{"formula": "RhPtO4", "sg": "Pmmm", "xc": "GGA-PBEsol", "DOS near EF (about ±0.4 eV) [states/eV per atom]": 0.585}
{"formula": "RuMo", "sg": "P-6m2, no. 187", "xc": "r²SCAN+SOC", "DOS near EF (about ±0.2 eV) [states/eV per atom]": 0.839, "average electron speed at the Fermi level [10⁵ m/s]": 5.237}
{"formula": "ordered Al0.75In0.25N", "sg": "P6_3mc, no. 186", "case": "(0001) plane strained biaxially by +3%", "xc": "HSE06@PBE", "calculated minimum direct energy gap [eV]": 3.533}
{"formula": "PtMoSe4", "sg": "P-6m2, no. 187", "xc": "r²SCAN", "remark": "doubtful: it includes the strain energy of another functional's geometry", "formation energy per atom [eV atom⁻¹]": -0.28}
{"formula": "wurtzite BN", "case": "(10-10) plane strained biaxially by +2%", "xc": "LAK", "cell volume per atom [Å^3/atom]": 6.2, "expt.": "unstrained BN (F-43m): volume = 5.91 Å³/atom (diffraction)"}
{"formula": "VZrN2Cl", "sg": "F222", "xc": "vdW-DF-C09", "magnetic moment [μB/atom]": 0.00}
{"formula": "Al2TiN3", "sg": "Cmcm, no. 63", "xc": "GGA-PBEsol", "cell volume per atom [Å^3/atom]": 10.3}
{"formula": "SnGeSiO6", "sg": "P2", "xc": "GGA-PBEsol", "cell volume per atom [Å^3/atom]": 17.3}
{"formula": "Zr3NbO8", "sg": "I4/mmm, no. 139", "case": "at p = 6 GPa", "xc": "DFT-LDA", "calculated Eg [eV]": 0.00}
{"formula": "AlTi", "sg": "P-6m2, no. 187", "xc": "SCAN", "DOS near EF (about ±0.2 eV) [states/eV per atom]": 0.856, "average electron speed at the Fermi level [10⁵ m/s]": 3.688, "electron spin polarization in an energy window around EF [%]": -30.15, "max. atomic spin moment ms [μ_B]": 0.320}
{"formula": "CaZrPd4Bi2", "sg": "R-3m", "case": "at 8 GPa", "xc": "GGA-PBEsol", "lattice parameter a [Å]": 4.682, "lattice parameter c [Å]": 23.13, "density ρ [g/cm³]": 11.06, "mean NN distance [Å]": 2.762, "shortest Zr–X distance (X in the first shell) [Å]": 2.669, "maximum distance from Zr to its first-shell neighbors [Å]": 2.811}
{"formula": "SnPbI6", "sg": "R3, no. 146", "case": "uniaxial strain ε = -2.4% along [11-20]", "xc": "rev-vdW-DF2", "cell volume per atom [Å^3/atom]": 41.0}
{"formula": "rutile MgF2", "sg": "P42/mnm", "case": "-1.2% biaxial strain in the (001) plane", "xc": "GGA-PBEsol", "lattice parameter a [Å]": 4.570, "lattice parameter c [Å]": 3.080, "density ρ [g/cm³]": 3.217, "mean NN distance [Å]": 1.962, "shortest Mg–X distance (X in the first shell) [Å]": 1.962, "maximum distance from Mg to its first-shell neighbors [Å]": 1.996, "expt.": "unstrained MgF2 (P42/mnm): a = 4.621, c = 3.016 Å (diffraction); unstrained MgF2 (sellaite, P42/mnm): density = 3.177 g/cm³ (X-ray)"}
{"formula": "Cr2Te2O7", "sg": "Imma, no. 74", "xc": "PBE+U", "formation energy per atom [eV atom⁻¹]": -1.52}
{"formula": "Lu2BeP2S", "sg": "P-6m2, no. 187", "xc": "SevenNet-0 (machine-learned potential)", "formation energy per atom [eV atom⁻¹]": -1.05}
{"formula": "CoCl2", "sg": "I-42d, no. 122", "xc": "GGA-PBE", "remark": "not the ground state", "G_Hill [GPa]": 4.76, "VRH-averaged elastic modulus E [GPa]": 11.71, "second-order elastic constant C11 [GPa]": 12.46, "second-order elastic constant C12 [GPa]": 0.69, "second-order elastic constant C13 [GPa]": 7.79, "second-order elastic constant C33 [GPa]": 16.15}
{"formula": "ZnBa2GeO5", "sg": "Pmm2, no. 25", "xc": "SCAN", "DOS near EF (about ±0.2 eV) [states/eV per atom]": 0.102}
{"formula": "NbTi3Hf2N6", "sg": "C2/m, no. 12", "case": "(001) plane strained biaxially by +2%, remaining dimensions unchanged", "xc": "r²SCAN", "calculated Eg [eV]": 0.00}
{"formula": "ordered NiGe0.25Si0.75", "sg": "Pm, no. 6", "case": "uniaxial strain ε = +1.6% along [001]", "xc": "GGA-PBE", "cell volume per atom [Å^3/atom]": 12.7}
{"formula": "LiMg2Mn3O8", "sg": "R3m", "case": "at 15 GPa", "xc": "r²SCAN", "DOS near EF (about ±0.4 eV) [states/eV per atom]": 0.177, "electron spin polarization in an energy window around EF [%]": -87.30, "max. atomic spin moment ms [μ_B]": 2.505}
{"formula": "KY2CuS4", "sg": "Cmcm", "case": "+1% biaxial strain in the (001) plane, other dimensions held", "xc": "HSE", "calculated Eg [eV]": 1.95}
{"formula": "NbScO4", "sg": "Cmmm, no. 65", "case": "(010) plane strained biaxially by +2.4%", "xc": "r²SCAN", "average electron effective mass [m_e]": 0.88}
{"formula": "SnScSe2I", "sg": "I-4m2, no. 119", "xc": "DFT-LDA", "softest optical mode frequency at q = 0 (negative if unstable) [cm^-1]": 19.00}
{"formula": "cubic pyrochlore Nb2Ca2O7", "case": "(110) plane strained biaxially by +1%", "xc": "GGA-PBE", "calculated minimum direct energy gap [eV]": 1.661}